PtLi$_{2}$O$_{2}$ (Immm, No. 71) by HSE06+D3 -> volume 10 Å³ per atom
Cu2AlBSe4 (I-4) by HSE -> volume 19 Å³ per atom
Fe (Im-3m), no spin by r²SCAN -> volume 10 Å³ per atom [measured: Fe (Im-3m): volume 11.76 Å³/atom (298 K, diffraction)]
GaY$_{3}$O (Pnma, No. 62) by r²SCAN -> volume 21 Å³ per atom